{"formula": "InNi2Pd", "sg": "P4/mmm", "xc": "r2SCAN meta-GGA", "density of states N(E) averaged over approximately EF ± 0.2 eV [states/eV per atom]": 0.742, "average Fermi velocity [10⁵ m/s]": 3.056, "spin polarisation near the Fermi level [%]": -66.48, "GH [GPa]": 66.53, "Young's modulus (Voigt–Reuss–Hill average) [GPa]": 176.1, "single-crystal elastic constant C11 [GPa]": 227.8}
{"formula": "Al4Ga2Sb5P", "sg": "P3m1", "xc": "PET-OMat-S (machine-learned potential)", "formation energy per atom [eV/atom]": -0.17}
{"formula": "SnKP", "sg": "P6_3mc", "xc": "GGA-PBEsol", "remark": "without LO-TO splitting", "highest-frequency Γ mode without LO–TO splitting [cm⁻¹]": 310}
{"formula": "SnPbSeTe", "sg": "P4mm", "case": "-3% uniaxial strain parallel to [001]", "xc": "PET-MAD-S 1.6 (machine-learned potential)", "V/N [Å3/atom]": 30.8}
{"formula": "CrNbHfN3", "sg": "C2", "xc": "HSE12s", "calculated bandgap energy [eV]": 0.00}
{"formula": "TiGe2O6", "sg": "P-31m", "xc": "r2SCAN meta-GGA", "hole effective mass mh* harmonically averaged over directions [m_e]": 1.075, "GH [GPa]": 146.3, "Young's modulus (Voigt–Reuss–Hill average) [GPa]": 366.3, "single-crystal elastic constant C11 [GPa]": 456.5, "single-crystal elastic constant C12 [GPa]": 178.7}
{"formula": "TaAu2", "sg": "P6/mmm", "xc": "GGA-PBEsol", "density of states N(E) averaged over approximately EF ± 0.2 eV [states/eV per atom]": 0.320, "average Fermi velocity [10⁵ m/s]": 6.351, "GH [GPa]": 68.99, "Young's modulus (Voigt–Reuss–Hill average) [GPa]": 187.1, "single-crystal elastic constant C11 [GPa]": 347.7, "single-crystal elastic constant C12 [GPa]": 191.0}
{"formula": "ordered GaTe0.5Se0.25S0.25", "sg": "Pm", "case": "-1% uniaxial strain parallel to [010]", "xc": "HSE06+D3", "calculated bandgap energy [eV]": 1.30}
{"formula": "BaReF6", "sg": "R-3m", "xc": "r2SCAN meta-GGA", "total magnetic moment per atom [μ_B/atom]": 0.38}
{"formula": "Ca2B2SiO7", "sg": "P-421m", "case": "+2% uniaxial strain along [100], other dimensions held", "xc": "DFT-LDA", "remark": "doubtful", "hole effective mass mh* harmonically averaged over directions [m_e]": 5.896}
{"formula": "Ni2CaAs2", "sg": "P4/nmm", "xc": "SCAN", "remark": "doubtful: the k-mesh, or the interpolation on it, may be too coarse", "density of states N(E) averaged over approximately EF ± 0.2 eV [states/eV per atom]": 0.586}
{"formula": "CdMoF6", "sg": "R-3", "case": "+1.6% biaxial strain in the (0001) plane, other dimensions held", "xc": "HSE06 hybrid DFT", "remark": "doubtful: it relaxed to a cell whose proportions differ from the given one's by over 8%", "maximum atom-resolved spin moment [μB]": 1.290, "E_strain [meV per atom]": 0.426, "mean in-plane normal stress in the tension-positive convention [GPa]": 0.308}
{"formula": "Bi3Zn4K", "sg": "P4/mmm", "xc": "WC", "V/N [Å3/atom]": 26.5}
{"formula": "Ta3MnB4", "sg": "Pmm2", "xc": "r2SCAN meta-GGA", "total magnetic moment per atom [μ_B/atom]": 0.29}
{"formula": "27H-carborundum", "sg": "P3m1", "case": "+0.5% uniaxial strain parallel to [11-20]", "xc": "MACE-MPA-0 (machine-learned potential)", "E_strain [meV per atom]": 0.333, "σ_uniaxial (tensile > 0) [GPa]": 2.019}
{"formula": "C4H4N8", "sg": "P2_1/c", "xc": "HSE06+D3", "electron band mass [m_e]": 1.72}
{"formula": "Ga2ScY3Se6", "sg": "Cm", "case": "-0.8% biaxial strain parallel to (100)", "xc": "HISS", "calculated bandgap energy [eV]": 0.00}
{"formula": "ordered MnAl0.5Ga0.5", "sg": "P4/mmm", "xc": "r2SCAN meta-GGA", "formation energy per atom [eV/atom]": -0.27}
{"formula": "Bi3SbSeTe5", "sg": "R3m", "xc": "DFT-LDA", "V/N [Å3/atom]": 31.4}
{"formula": "Bi2Cu3Co3", "sg": "Amm2", "xc": "PET-OMat-S (machine-learned potential)", "remark": "without LO-TO splitting", "highest-frequency Γ mode without LO–TO splitting [cm⁻¹]": 221}
{"formula": "yttrium orthophosphate", "sg": "P6_222", "xc": "MACE-MPA-0 (machine-learned potential)", "formation energy per atom [eV/atom]": -3.00}
{"formula": "D019 Ir3Mo", "case": "-1% biaxial strain parallel to (0001)", "xc": "MACE-MPA-0 (machine-learned potential)", "V/N [Å3/atom]": 14.3, "measured": "unstrained Ir3Mo (P63/mmc): volume 14.29 Å³/atom (diffraction)"}
{"formula": "Cu2Ta", "sg": "Immm", "xc": "GGA-PBEsol", "calculated bandgap energy [eV]": 0.00}
{"formula": "IrRuMoO6", "sg": "P-3m1", "case": "at 4 GPa", "xc": "GGA-PBEsol", "calculated bandgap energy [eV]": 0.00}